When unstrained GaSb (F-43m) is measured, the Debye temperature is 265 K (bulk value). cubic gallium antimonide (+2% [001] uniaxial strain) was studied in DFT (PBEsol), where its elastic Debye temperature equals 253.2 K.

Within PBE0@PBE, sodium thallium oxide (NaTlO2) (R-3m) (pressurized to 4.5 GPa) is found to have a theoretical smallest direct gap of 2.723 eV.

rock-salt zirconium mononitride was studied in DFT-LDA, where its density of states within about 0.4 eV of the Fermi level equals 0.318 states/eV per atom.

AgRh (P4/mmm) was studied in DFT (PBEsol), where its volume equals 15 Å³/atom.

Within PET-OMAD-S+D3(BJ) (machine-learned potential), potassium tin phosphide (KSnP) (P6_3mc) (using the KSnAs cell parameters) (remark: without LO-TO splitting) is found to have a top optical phonon of 290 cm-1.

indium aluminum arsenide (In2AlAs3) (I-4m2) was studied in DFT (PBEsol), where its lattice constant a equals 4.209 Å, its lattice constant c equals 17.81 Å, its density equals 5.065 g/cm³ and its mean distance to the nearest neighbour equals 2.552 Å.

magnesium titanium selenide (MgTiSe3) (R-3) was studied in DFT (PBE), where its mean electron mass equals 1.04 m_e.

Within DFT (PBE), akimotoite (magnesium metasilicate) (R-3) (pressurized to 3 GPa) (remark: doubtful) is found to have a hole mass (harmonic mean over directions) of 2.536 m_e.

strontium cadmium antimonide (SrCd2Sb2) (P-3m1) was studied in DFT (PBEsol), where its shear modulus (Hill average) equals 18.19 GPa, its Young's modulus (Hill average) equals 47.74 GPa, its elastic constant C11 equals 80.33 GPa, its elastic constant C12 equals 29.13 GPa, its elastic constant C13 equals 25.53 GPa and its elastic constant C33 equals 63.86 GPa.

Within WC, zirconium tantalum niobium nitride (ZrTaNb2N4) (P-6m2) is found to have a density of states within about 0.2 eV of the Fermi level of 0.217 states/eV per atom.

Within DFT (PBEsol), GaBAs2 (P-4m2) is found to have an elastic constant C13 of 61.51 GPa, an elastic constant C33 of 181.3 GPa, an elastic constant C44 of 80.24 GPa, a Poisson's ratio (Hill average) of 0.218, a Vickers hardness (empirical estimate) of 10.14 GPa and a longitudinal speed of sound in a polycrystal of 5.893 km/s.

Within PBE0, antifluorite Li2Se (Fm-3m) (+2% biaxial strain in the (111) plane) is found to have a theoretical smallest direct gap of 4.904 eV.

Experimentally, InP (F-43m) has a Poisson's ratio of 0.369 (zincblende, 300 K, stress and strain within {111} plane; derived from measured elastic constants, ultrasonic wave velocity), a longitudinal speed of sound of 5.13 km/s (zincblende, 300 K), a transverse speed of sound of 3.1 km/s (zincblende, 300 K) and a Debye temperature of 420 K (zincblende, 273 K, calorimetric). zinc-blende indium(III) phosphide (F-43m) was studied in DFT (PBEsol), where its Poisson's ratio (Hill average) equals 0.291, its longitudinal speed of sound in a polycrystal equals 4.802 km/s, its transverse speed of sound in a polycrystal equals 2.606 km/s and its elastic Debye temperature equals 294.5 K.

Within PBEsol+SOC, rock-salt barium selenide (Fm-3m) (-1% [110] uniaxial strain) is found to have a hole mass (harmonic mean over directions) of 0.399 m_e.

Measurements on ZnO (P63mc) find a volume of 11.90 Å³/atom (293 K, diffraction). rock-salt ZnO (Fm-3m) was studied in revTPSS, where its volume equals 10 Å³/atom.

Within RPBE, Pt2Si (diplatinum silicide) (I4/mmm) (pressurized to 3 GPa) is found to have a theoretical band gap of 0.0 eV.

Within DFT (PBEsol), intermetallic Mo3Ti (Pm-3n) is found to have a Poisson's ratio (Hill average) of 0.362, a longitudinal speed of sound in a polycrystal of 6.005 km/s, a transverse speed of sound in a polycrystal of 2.791 km/s and an elastic Debye temperature of 375.2 K.

In experiments on Ta (Im-3m), the plasma energy is 6.2 eV. Within DFT (r2SCAN), Ta (tantalum metal) (Im-3m) is found to have a density of states within about 0.2 eV of the Fermi level of 1.252 states/eV per atom, a mean Fermi velocity of 6.193 10⁵ m/s, a Drude plasma energy (mean over directions) of 8.868 eV and a resistivity times mean free path, ρλ (mean over directions) of 4.319 10⁻¹⁶ Ω m².

Within PBE+D3, LiI (lithium iodide) (Fm-3m) (+0.75% isotropic strain within the (001) plane) (remark: doubtful) is found to have a mean electron mass of 0.29 m_e.

Within DFT (PBEsol), LiScS2 (R-3m) (at 2 GPa) (remark: without LO-TO splitting) is found to have a top optical phonon of 375 cm-1.

B2 ScCu (Pm-3m) was studied in DFT (PBEsol) (remark: without LO-TO splitting), where its top optical phonon equals 194 cm-1.

B2 cobalt aluminide (Pm-3m) (-0.5% isotropic strain within the (001) plane) was studied in DFT (PBEsol), where its volume equals 11 Å³/atom.

rock-salt barium telluride (Fm-3m) (-1.5% [110] uniaxial strain) was studied in DFT-LDA (remark: doubtful), where its mean electron mass equals 0.29 m_e.

V3HfCN3 (P4mm) was studied in SevenNet-0 (machine-learned potential), where its elastic constant C44 equals 6.11 GPa, its Poisson's ratio (Hill average) equals 0.432, its longitudinal speed of sound in a polycrystal equals 6.000 km/s, its transverse speed of sound in a polycrystal equals 2.070 km/s and its elastic Debye temperature equals 327.3 K.

Al6P5N (P31m) was studied in PET-OMat-S (machine-learned potential), where its bulk modulus equals 92 GPa.

When unstrained Y (P63/mmc) is measured, the volume is 33.18 Å³/atom (diffraction). hcp yttrium (-1.5% isotropic strain within the (11-20) plane) was studied in MEAM (force field), where its volume equals 33 Å³/atom.

L12 TiPd3 (Pm-3m) (ε = +1.6% along [001], all other strain components zero) was studied in MEAM (force field), where its energy relative to the unstrained cell equals 2.489 meV/atom and its uniaxial stress, positive in tension equals 3.293 GPa.

intermetallic AlCoCu2 (P4mm) was studied in MACE-MPA-0 (machine-learned potential), where its elastic constant C44 equals 105.5 GPa and its Poisson's ratio (Hill average) equals 0.346.

Within DFT (PBEsol), BaPbMo2O8 (I-4) is found to have a static permittivity of 27.

Within DFT (PBEsol), indium gallium aluminum phosphide (InGa2AlP4) (P-42m) is found to have an energy of formation of -0.4 eV/atom.

mercury zinc sulfide (HgZnS2) (R3m) was studied in DFT (PBEsol), where its volume equals 22 Å³/atom.

Within HSE06@PBE, 2H delafossite silver aluminum oxide (pressurized to 4 GPa) (remark: doubtful: the step to a band edge, which was taken from another method's bands, may not hold here) is found to have a theoretical smallest direct gap of 4.040 eV.